First-principles data

## cubic PbTiO3
r2SCAN+rVV10 results
computed lowest direct bandgap: 1.921 eV

## Sc2Sn2O7 (Fd-3m, #227)
DFT-PBEsol results
computed lowest direct bandgap: 2.817 eV

## MgCdSe2 (P63mc, #186)
HSE06@PBE results
computed lowest direct bandgap: 2.100 eV

## MoAsF (R3m, #160)
hybrid DFT (HSE06) results
computed lowest direct bandgap: 2.167 eV

## HgZn5S4Se2 (Cm, #8), +0.5% equibiaxial strain in (001)
DFT (r2SCAN) results
computed lowest direct bandgap: 1.373 eV

## Ge2STe (Pm, #6)
DFT (LDA) results
computed lowest direct bandgap: 0.439 eV

## In2O3 (P3121, #152)
PBE0@PBE results
computed lowest direct bandgap: 2.150 eV
measured: In2O3 (cubic bixbyite, Ia-3): band gap = 2.7 eV (single crystal, photoemission)

## HfZrS4 (I-4m2)
PBEsol+SOC results
computed lowest direct bandgap: 0.550 eV

## YScAlN3 (Imm2, #44), at 12 GPa
BLYP results
computed lowest direct bandgap: 1.185 eV

## Mo2SeTe3 (P3m1, #156)
GW (G0W0@PBE) results
remark: doubtful: the step to a band edge, which was taken from another method's bands, may not hold here
computed lowest direct bandgap: 1.181 eV

## Ba2ZrTiO6 (P4mm, #99), +1.5% equibiaxial strain in (110)
DFT-PBE results
computed lowest direct bandgap: 2.018 eV

## cubic KTaO3
GW (G0W0@LDA) results
computed lowest direct bandgap: 4.312 eV
measured: smallest direct gap = 4.35 eV (single crystal, spectroscopic ellipsometry)

## KLiTa2O6 (R3, #146), at 6 GPa
HSE06@PBE results
computed lowest direct bandgap: 4.850 eV

## W2Mo2SSe7 (Pm, #6), +1.5% equibiaxial strain in (001)
HSE06@PBE results
computed lowest direct bandgap: 1.919 eV

## zinc blende GaN (F-43m, #216)
GW (G0W0@PBE) results
computed lowest direct bandgap: 2.338 eV
measured: band gap = 3.3 eV (zincblende, 0 K)

## half-Heusler TiPtGe (F-43m, #216)
GW (G0W0@PBE) results
computed lowest direct bandgap: 2.238 eV